DFT results

At the PET-MAD-S 1.6 (machine-learned potential) level, Mo2ZrN3 [P63/mmc, no. 194] (remark: without LO-TO splitting) shows a top optical phonon of 639 cm-1.
At the HSE06@PBE level, SnSiO4 [P2, no. 3] (+1.5% uniaxial deformation along [010], cell otherwise fixed) shows a calculated smallest direct gap of 4.566 eV.
In the lab, GaAl3O6 (alloy, R-3c) shows a band gap of 7.88 eV (film, XPS energy-loss onset). According to HSE06@PBE, GaAl3O6 [Pm, no. 6] (+1.6% equibiaxial strain in (001)) has a calculated band gap of 4.8 eV.
According to HSE06, Sc3InN4 [Pm-3m, no. 221] (at p = 20 GPa) has a calculated band gap of 1.1 eV.
According to PBE, HfZr2Si3C6 [P31m, no. 157] (in the HfTi2Si3C6 lattice) has a calculated band gap of 0.8 eV.
According to revPBE, Zn4SSe2Te [P3m1, no. 156] (+1.6% equibiaxial strain in (0001)) has a hole mass (harmonic mean over directions) of 0.290 m_e.
According to LDA, Hf4TiSnSi2O16 [P-4m2, no. 115] has an energy of formation of -3.4 eV/atom.
According to SevenNet-0 (machine-learned potential), FePtAuNi [Pmmm, no. 47] (remark: not the ground state; without LO-TO splitting) has a top optical phonon of 167 cm-1.
According to PBEsol, CoNiZnSn [P4mm] (+1.2% biaxial strain in the (001) plane) has a net moment of 0.2 μB/atom.
At the SevenNet-l3i5 (machine-learned potential) level, InGa2Al2Sb5 [Imm2, no. 44] shows an energy of formation of -0.1 eV/atom.
At the SevenNet-l3i5 (machine-learned potential) level, Hf2V3N5 [R-3m, no. 166] shows a volume of 10 Å³/atom.
According to PW91, BaSb2O6 [P-31m, no. 162] (+2.4% equibiaxial strain in (0001), other strain components zero) has a lowest optical phonon at the zone centre (negative if imaginary) of 79.47 cm⁻¹.
According to PBE, Zn3Cd4SeTe6 [Cm, no. 8] (remark: doubtful: it includes the strain energy of another functional's geometry) has an energy of formation of -0.5 eV/atom.
According to r2SCAN, Ag2TaNbO6 [R3, no. 146] has a calculated band gap of 2.0 eV.
At the PBEsol level, La2FeAlO6 [R-3, no. 148] (-0.5% equibiaxial strain in (0001)) shows a volume of 11 Å³/atom.
At the PBEsol level, Na2HCl [R-3m, no. 166] (+1% equibiaxial strain in (10-10), other strain components zero) shows an energy relative to the unstrained cell of 0.110 meV/atom and a mean in-plane stress, positive in tension of 0.543 GPa.